r2SCAN+rVV10 gives fcc Al a volume per atom of 15.9 Å³/atom. When Al (Fm-3m) is measured, the volume is 16.60 Å³/atom (diffraction).
optB88-vdW gives K2NiF4-type Sr2TiO4 a volume per atom of 13.7 Å³/atom. Experimentally, it has a volume of 13.58 Å³/atom (diffraction).
vdW-DF-cx gives Lu5Ge3 (P63/mcm) a volume per atom of 22.2 Å³/atom.
LAK gives monoclinic CsBiGeS4 (P2_1/c) a volume per atom of 31.0 Å³/atom. Measurements on it find a volume of 28.72 Å³/atom (153 K, diffraction).
PET-OMATPES (a learned potential that was trained on r2SCAN), at its own relaxed structure and not DFT's gives tetragonal V5Ge3 (I4/mcm) a volume per atom of 13.6 Å³/atom. Experimentally, V5Ge3 (P63/mcm) has a volume of 14.23 Å³/atom (diffraction).
r2SCAN0 gives Be4B (P4/nmm) a volume per atom of 7.8 Å³/atom. In experiments on Be4B (P4/nmm), the volume is 8.00 Å³/atom (diffraction).
HSE06+D3 predicts that calcite-type CdCO3 has a volume per atom of 11.4 Å³/atom. Experimentally, CdCO3 (R-3c) has a volume of 11.39 Å³/atom (diffraction).
BLYP gives chalcopyrite ZnSnAs2 (I-42d) a volume per atom of 28.0 Å³/atom. When it is measured, the volume is 25.04 Å³/atom (diffraction).